Computed values

trigonal MoNbCN (space group #156) was studied in r2SCAN, where its K0 equals 329 GPa. trigonal Al3NP2 (space group #156) ((11-20) in-plane biaxial strain of +1.6%, no out-of-plane cell relaxation) was studied in HSE06, where its theoretical band gap equals 0.7 eV. Within PBEsol, HfZr2B6 (space group R-3m) is found to have a density ρ of 7.880 g/cm^3, a mean nearest-neighbour (NN) spacing of 2.045 Å, a cell length a of 5.448 Å, a unit-cell parameter c of 10.47 Å, a mean Hf–neighbor distance (12 nearest neighbors) of 2.517 Å and a mean Zr–neighbor distance (12 nearest neighbors) of 2.519 Å. Within PET-MAD-S 1.6 (machine-learned potential), anti-NiAs-type niobium nitride ((0001) in-plane biaxial strain of +2%, no out-of-plane cell relaxation) is found to have a minimum optical phonon frequency ω_min at the Γ point (imaginary modes negative) of 158.5 cm^-1. Within r2SCAN, tetragonal AlIrTi2 (space group #123) is found to have a minimum optical phonon frequency ω_min at the Γ point (imaginary modes negative) of 122.0 cm^-1. Within PBE0, zinc-blende AlP (space group F-43m) (at 4.5 GPa) is found to have a theoretical band gap of 2.9 eV. Experiment gives AlP (zincblende, F-43m) at ambient pressure a band gap of 2.43 eV (300 K, indirect). Within PBEsol, LiInO2 (space group I41/amd) (+2% biaxial strain in the (001) plane, other dimensions held) (remark: doubtful) is found to have a reciprocal of the direction-averaged inverse hole effective mass of 1.484 m0. tetragonal ZnMgO2 (space group #123) (+4.5% [001]/[100] shear strain) was studied in PBE+D3(BJ) (remark: doubtful), where its reciprocal of the direction-averaged inverse hole effective mass equals 0.754 m0. Within PBE, tetragonal zinc tin phosphide (space group #122) (fixed ZnSnAs2 cell) is found to have a C44 of 39.95 GPa, a Poisson's ratio (Hill) of 0.141, a longitudinal wave velocity of the polycrystalline aggregate of 4.510 km s⁻¹, a transverse elastic wave velocity in the polycrystal of 2.915 km s⁻¹ and an elastic Debye temperature θD of 320.5 K. In the lab, unstrained ZnSnP2 (chalcopyrite, I-42d) shows a Debye temperature of 352 K. Within LDA, rock-salt TaC (space group Fm-3m) (at 2.5 GPa) is found to have a mean atomic volume of 11 A^3/atom. In experiments on TaC (Fm-3m) at ambient pressure, the volume is 11.04 Å³/atom (diffraction). Within rSCAN, rhombohedral AlScN2 (space group #160) (remark: doubtful) is found to have a reciprocal of the direction-averaged inverse hole effective mass of 4.185 m0. NaBiTe2 (space group R-3m) was studied in rev-vdW-DF2, where its theoretical smallest direct gap equals 1.282 eV. Within PBE0, trigonal AlBPSb (space group #156) is found to have a theoretical band gap of 2.0 eV. Within PBEsol, Lu3InC (space group Pm-3m) is found to have a K0 of 94 GPa. Within mBJ, YLuP2O8 (space group I-4m2) (remark: doubtful) is found to have an electron effective mass m* of 2.95 m0. Within PBEsol, Hf4CN3 (space group Pm-3m) is found to have a K0 of 285 GPa. Within PET-MAD-S 1.6 (machine-learned potential), tetragonal Nb2ZrCN2 (space group #139) is found to have a minimum optical phonon frequency ω_min at the Γ point (imaginary modes negative) of 133.7 cm^-1. Within SCAN, c-boron arsenide ((001) in-plane biaxial strain of +3%, no out-of-plane cell relaxation) is found to have a reciprocal of the direction-averaged inverse hole effective mass of 0.216 m0, a strain energy per atom of 25.09 meV per atom and an average in-plane normal stress (+ tensile, − compressive) of 9.587 GPa. rock-salt barium telluride was studied in GW (G₀W₀@PBE), where its theoretical band gap equals 2.5 eV. YScAlN3 (space group P3m1) was studied in PBEsol (remark: doubtful: the gap is so narrow that the bands may be inverted), where its electron effective mass m* equals 0.27 m0. tetragonal GaIn2P3 (space group #119) (fixed In2AlP3 cell) was studied in r2SCAN, where its theoretical band gap equals 1.2 eV. Within GW (G₀W₀@PBE), wurtzite AlN (space group P63mc) (at 4.5 GPa) is found to have a theoretical band gap of 5.9 eV. Experiment gives AlN (wurtzite, P63mc) at ambient pressure a band gap of 6.2 eV (300 K, direct). Within MEAM (force field), α-Ti (space group P63/mmc) is found to have a minimum optical phonon frequency ω_min at the Γ point (imaginary modes negative) of 170.4 cm^-1. Within PET-MAD-S 1.6 (machine-learned potential), PtAu (space group P4/mmm) (remark: doubtful: it relaxed to a cell whose proportions differ from the given one's by over 8%) is found to have a C44 of 46.86 GPa, a Poisson's ratio (Hill) of 0.402, a longitudinal wave velocity of the polycrystalline aggregate of 3.337 km s⁻¹, a transverse elastic wave velocity in the polycrystal of 1.354 km s⁻¹ and an elastic Debye temperature θD of 179.3 K.